DFT results

Q: What does SevenNet-0 (machine-learned potential) give for LiLaSb₂ (No. 129)?
A: The elastic stiffness constant C44 is 17.98 GPa.

Q: What does PET-MAD-S 1.6+D3(BJ) (machine-learned potential) give for CaHfS₃ (No. 155)?
A: The elastic stiffness constant C44 is 40.41 GPa and the highest Γ-point phonon frequency of the simulation cell is 375.6 cm^-1.

Q: What does GGA-PBEsol give for CaSnO3 (R-3)?
A: The elastic stiffness constant C44 is 55.41 GPa, the ν (Hill average) is 0.297, the longitudinal wave velocity of the polycrystalline aggregate is 6.280 km s⁻¹, the polycrystalline shear wave velocity is 3.377 km s⁻¹ and the θ_D from elastic constants is 468.0 K.
Experimentally, CaSnO3 (orthorhombic, Pnma) has a longitudinal speed of sound of 6.97 km/s (polycrystal) and a transverse speed of sound of 4.02 km/s (polycrystal).

Task: estimate the MACE-MPA-0 (machine-learned potential) result for AgAuIn₂O₄ (No. 187).
Answer: elastic stiffness constant C44 19.56 GPa

Q: What does PET-OMat-S (machine-learned potential) give for RhAuPb₄ (No. 97)?
A: The elastic stiffness constant C44 is 12.39 GPa.

Q: What does EAM (force field) give for NiCu2Al4 (R3m)?
A: The elastic stiffness constant C44 is 29.72 GPa.

Q: What does GGA-PBE give for MoO3 (P6/mmm)?
A: The elastic stiffness constant C44 is 54.07 GPa, the ν (Hill average) is 0.239, the longitudinal wave velocity of the polycrystalline aggregate is 8.693 km s⁻¹, the polycrystalline shear wave velocity is 5.090 km s⁻¹ and the θ_D from elastic constants is 678.2 K.
Experiment gives MoO3 (Pnma) a Debye temperature of 340 K (calorimetric, specific heat).

Task: estimate the GGA-PBEsol result for HgZnSe2 (P3m1) (remark: doubtful).
Answer: elastic stiffness constant C44 16.69 GPa, ν (Hill average) 0.352, longitudinal wave velocity of the polycrystalline aggregate 3.409 km s⁻¹, polycrystalline shear wave velocity 1.627 km s⁻¹ and θ_D from elastic constants 184.9 K

Task: estimate the PET-MAD-S 1.6 (machine-learned potential) result for MgY2Sb2 (P4/mbm).
Answer: elastic stiffness constant C44 45.94 GPa and highest Γ-point phonon frequency of the simulation cell 189.4 cm^-1

Q: What does r²SCAN give for ordered SnS₁.₅Se₀.₅ (No. 166)?
A: The elastic stiffness constant C44 is 26.27 GPa, the ν (Hill average) is 0.233, the longitudinal wave velocity of the polycrystalline aggregate is 4.160 km s⁻¹, the polycrystalline shear wave velocity is 2.456 km s⁻¹ and the θ_D from elastic constants is 278.7 K.

Task: estimate the SevenNet-l3i5+D3(BJ) (machine-learned potential) result for HfZrGeSiO₈ (No. 82).
Answer: elastic stiffness constant C44 75.05 GPa, highest Γ-point phonon frequency of the simulation cell 826.6 cm^-1, mixing energy relative to Zr₂GeSiO₈ and Hf₂GeSiO₈ in the I4̄ structure 1.814 meV atom⁻¹, ν (Hill average) 0.329, longitudinal wave velocity of the polycrystalline aggregate 7.183 km s⁻¹ and polycrystalline shear wave velocity 3.624 km s⁻¹

Task: estimate the r2SCAN+rVV10 result for CsNiCl3 (P63/mmc).
Answer: elastic stiffness constant C44 8.28 GPa, maximum local spin moment 1.597 μB, ν (Hill average) 0.271, longitudinal wave velocity of the polycrystalline aggregate 3.209 km s⁻¹, polycrystalline shear wave velocity 1.798 km s⁻¹ and θ_D from elastic constants 201.8 K
When it is measured, the C44 is 6 GPa (295 K, ultrasonic phase comparison) and the ordered moment is 1.05 μB (for Ni, extrapolated to 0 K).

Task: estimate the PET-MAD-S 1.6+D3(BJ) (machine-learned potential) result for Na₃AsSe₄ (No. 114).
Answer: elastic stiffness constant C44 8.00 GPa, ν (Hill average) 0.306, longitudinal wave velocity of the polycrystalline aggregate 2.985 km s⁻¹, polycrystalline shear wave velocity 1.578 km s⁻¹ and θ_D from elastic constants 182.2 K

Q: What does MACE-MPA-0 (machine-learned potential) give for InGaO₃ (No. 161)?
A: The elastic stiffness constant C44 is 64.39 GPa, the ν (Hill average) is 0.308, the longitudinal wave velocity of the polycrystalline aggregate is 6.180 km s⁻¹, the polycrystalline shear wave velocity is 3.257 km s⁻¹ and the θ_D from elastic constants is 481.3 K.

Task: estimate the GGA-PBE result for ordered In₀.₅Ga₀.₅Sb (No. 156) (remark: doubtful).
Answer: elastic stiffness constant C44 18.30 GPa, ν (Hill average) 0.261, estimated Vickers hardness (empirical correlation) 3.387 GPa, longitudinal wave velocity of the polycrystalline aggregate 3.604 km s⁻¹, polycrystalline shear wave velocity 2.049 km s⁻¹ and θ_D from elastic constants 210.9 K

Q: What does PET-OMAD-S (machine-learned potential) give for AlGaS₃ (No. 161)?
A: The elastic stiffness constant C44 is 32.66 GPa, the highest Γ-point phonon frequency of the simulation cell is 387.4 cm^-1, the ν (Hill average) is 0.311, the longitudinal wave velocity of the polycrystalline aggregate is 6.427 km s⁻¹, the polycrystalline shear wave velocity is 3.367 km s⁻¹ and the θ_D from elastic constants is 431.7 K.

Q: What does SevenNet-0+D3(BJ) (machine-learned potential) give for NaBiAsBr (No. 160)?
A: The elastic stiffness constant C44 is 9.99 GPa and the ν (Hill average) is 0.330.

Task: estimate the GFN1-xTB (tight binding) result for ordered Sn₀.₅Si₄.₅C (No. 143).
Answer: elastic stiffness constant C44 40.43 GPa, highest Γ-point phonon frequency of the simulation cell 656.8 cm^-1, mixing energy relative to SnSi₃ and CSi₃ in the P3 structure -40.36 meV atom⁻¹, ν (Hill average) 0.299, longitudinal wave velocity of the polycrystalline aggregate 7.848 km s⁻¹ and polycrystalline shear wave velocity 4.200 km s⁻¹

Q: What does SevenNet-l3i5 (machine-learned potential) give for K2NiF4-type Cs₂CdCl₄?
A: The elastic stiffness constant C44 is 1.10 GPa, the ν (Hill average) is 0.378, the longitudinal wave velocity of the polycrystalline aggregate is 2.509 km s⁻¹, the polycrystalline shear wave velocity is 1.113 km s⁻¹ and the θ_D from elastic constants is 113.8 K.

Task: estimate the PET-OMAD-S (machine-learned potential) result for MoGeSi (No. 107).
Answer: elastic stiffness constant C44 143.2 GPa

Q: What does PET-OMAD-S (machine-learned potential) give for Y2ScGaN4 (R3m)?
A: The elastic stiffness constant C44 is 77.56 GPa.

Q: What does GGA-PBE give for Hg2SSe (P3m1) (remark: doubtful)?
A: The elastic stiffness constant C44 is 11.87 GPa, the ν (Hill average) is 0.367, the longitudinal wave velocity of the polycrystalline aggregate is 2.950 km s⁻¹, the polycrystalline shear wave velocity is 1.353 km s⁻¹ and the θ_D from elastic constants is 147.9 K.

Q: What does GFN1-xTB (tight binding) give for Ti3CN2 (P-3m1)?
A: The elastic stiffness constant C44 is 108.9 GPa.

Q: What does MACE-MPA-0 (machine-learned potential) give for NbNiAl2 (I-4m2)?
A: The elastic stiffness constant C44 is 48.21 GPa and the ν (Hill average) is 0.391.